In the lab, ZnF2 (P42/mnm) shows a volume of 11.56 Å³/atom (diffraction). When ZnF2 (P21/m) is calculated with hybrid DFT (HSE06), the average volume per atom is 11.9 Å³ per atom.
We ran DFT (r2SCAN) on Mg2Pt2SnO6(OH)4 (R-3, rhombohedral) (remark: with most of the surface rearranged) and found that its Wulff area fraction of the main facet family is 80 %, its equilibrium morphology flatness is 1 and its elongation of the equilibrium crystal shape is 2.89.
When In17PaMo2TcO36 (P1, triclinic) is calculated with DFT (r2SCAN), the density is 7.13 g/cc, the energy relative to competing phases is 54 meV/atom and the cohesive energy of the solid is 4.88 eV atom⁻¹.
When a H_i center in Mg5InSb4 (P-3m1, trigonal) is calculated with MS2, the change in total cell magnetisation on addition of one hydrogen atom is 0.00 Bohr magnetons.